Simulation summary

Calculations on Mo2Re (space group Fmmm) (-2% biaxial strain in the (001) plane) with GGA-PBEsol yield a density of states within about 0.2 eV of the Fermi level of 0.856 states/eV per atom, a mean Fermi velocity of 6.676 10⁵ m/s, an energy relative to the unstrained cell of 20.31 meV/atom and a mean in-plane stress, positive in tension of -10.94 GPa.

Calculations on TiMoC2 (titanium molybdenum carbide) (space group Pmm2, No. 25) with GGA-PBE yield a density of states within about 0.2 eV of the Fermi level of 0.847 states/eV per atom and a mean Fermi velocity of 2.610 10⁵ m/s.

Calculations on Ti2CdSi (titanium cadmium silicide) (space group Pmmm, No. 47) (shear strain of +1.8% between the [010] and [100] directions) with GGA-PBE yield a density of states within about 0.2 eV of the Fermi level of 0.902 states/eV per atom, a mean Fermi velocity of 2.424 10⁵ m/s, an energy relative to the unstrained cell of 1.268 meV/atom and a shear stress of 1.337 GPa.

Calculations on Cd1 Hg1 Se1 Te1 (space group R3m, No. 160) (constrained to the HgZnSeTe lattice) with GGA-PBE yield a density of states within about 0.2 eV of the Fermi level of 0.450 states/eV per atom and a mean Fermi velocity of 5.588 10⁵ m/s.

With GGA-PBEsol, we obtain for HfZr3C4 (hafnium zirconium carbide) (space group C2/m, No. 12) ((010) in-plane biaxial strain of -3%) a density of states within about 0.2 eV of the Fermi level of 0.145 states/eV per atom.

Calculations on niobium nitride (space group Fm-3m, No. 225) (constrained to the ZrN lattice) with GGA-PBEsol yield a density of states within about 0.2 eV of the Fermi level of 0.530 states/eV per atom, a mean Fermi velocity of 7.591 10⁵ m/s, a shear modulus (Hill average) of 100.9 GPa, a Young's modulus (Hill average) of 258.0 GPa, an elastic constant C11 of 406.3 GPa and an elastic constant C12 of 88.46 GPa. When unstrained NbN (Fm-3m) is measured, the shear modulus is 165 GPa (Voigt average of elastic constants measured by neutron scattering), the C11 is 608 GPa (295 K, neutron scattering) and the C12 is 134 GPa (295 K, neutron scattering). When unstrained NbN (cubic, Fm-3m) is measured, the Young's modulus is 360 GPa (298 K).

With DFT-LDA, we obtain for TaV2MoSe6 (tantalum vanadium molybdenum selenide) (space group R3, No. 146) (remark: doubtful) a density of states within about 0.2 eV of the Fermi level of 0.691 states/eV per atom, a spin polarisation near the Fermi level of 22.14 % and a largest spin moment on one atom of 1.456 μB.

With GGA-PBE, we obtain for NiCuHg2 (space group P4/mmm) a density of states within about 0.2 eV of the Fermi level of 0.523 states/eV per atom and a mean Fermi velocity of 6.275 10⁵ m/s.

With LDA (VWN), we obtain for Co2HfSi2 (cobalt hafnium silicide) (space group I4/mmm, No. 139) ((001) in-plane biaxial strain of -2.4%) a density of states within about 0.2 eV of the Fermi level of 0.431 states/eV per atom.

With GGA-PBEsol, we obtain for ZrNbTa2Si4 (zirconium niobium tantalum silicide) (space group Pmmm, No. 47) (at 3 GPa) a density of states within about 0.2 eV of the Fermi level of 0.457 states/eV per atom.

Calculations on rock-salt hafnium nitride (space group Fm-3m, No. 225) with GGA-PBE yield a density of states within about 0.2 eV of the Fermi level of 0.316 states/eV per atom and a mean Fermi velocity of 10.52 10⁵ m/s.

Calculations on H1 S1 (space group F-43m, No. 216) with r²SCAN yield a density of states within about 0.2 eV of the Fermi level of 0.494 states/eV per atom and a mean Fermi velocity of 6.844 10⁵ m/s.

With LDA (VWN), we obtain for HfNi2Si2 (space group I4/mmm) (at 3 GPa) a density of states within about 0.2 eV of the Fermi level of 0.525 states/eV per atom.

Calculations on BeHg2Zn (space group P21) (-1% uniaxial strain along [001]) with GGA-PBEsol yield a density of states within about 0.2 eV of the Fermi level of 0.281 states/eV per atom, an energy relative to the unstrained cell of 0.214 meV/atom and a uniaxial stress, positive in tension of -0.267 GPa.

Calculations on Ti2CoCuSn2 intermetallic (space group P3m1, No. 156) with GGA-PBEsol (remark: doubtful) yield a density of states within about 0.2 eV of the Fermi level of 0.224 states/eV per atom.

Calculations on HfTi2Si3 (hafnium titanium silicide) (space group Cmmm, No. 65) (at 12 GPa) with r²SCAN (remark: doubtful) yield a density of states within about 0.2 eV of the Fermi level of 0.444 states/eV per atom.

With GGA-PBE, we obtain for Br1 P1 W4 (space group P4mm, No. 99) (constrained to the W4PI lattice) a density of states within about 0.2 eV of the Fermi level of 0.671 states/eV per atom.

Calculations on WSnTe4 (tungsten tin telluride) (space group P3m1, No. 156) with rev-vdW-DF2 yield a density of states within about 0.2 eV of the Fermi level of 0.581 states/eV per atom.

With DFT-LDA, we obtain for Zr3Ag4Ge2 (space group P-62m) a density of states within about 0.2 eV of the Fermi level of 0.420 states/eV per atom.

Calculations on Al4 C2 Ge1 (space group R3m, No. 160) with DFT-LDA yield a density of states within about 0.2 eV of the Fermi level of 0.282 states/eV per atom.

With r²SCAN, we obtain for CoTiNiAl (space group Pmmm) (on the lattice of CoPtNiAl) a density of states within about 0.2 eV of the Fermi level of 0.810 states/eV per atom, a mean Fermi velocity of 3.215 10⁵ m/s and a largest spin moment on one atom of 0.001 μB.

Calculations on Nb2PbS (niobium lead sulfide) (space group Imm2, No. 44) with revTPSS yield a density of states within about 0.2 eV of the Fermi level of 0.701 states/eV per atom and a mean Fermi velocity of 2.751 10⁵ m/s.

Calculations on C1 N1 Ti2 (space group R-3m, No. 166) (constrained to the Zr2CN lattice) with GGA-PBE yield a density of states within about 0.2 eV of the Fermi level of 0.475 states/eV per atom and a mean Fermi velocity of 4.405 10⁵ m/s.

Calculations on Ge1 Pd2 Si1 (space group Pmn21, No. 31) ((001) in-plane biaxial strain of +0.75%) with GGA-PBEsol yield a density of states within about 0.2 eV of the Fermi level of 0.240 states/eV per atom, an energy relative to the unstrained cell of 1.038 meV/atom and a mean in-plane stress, positive in tension of 1.499 GPa.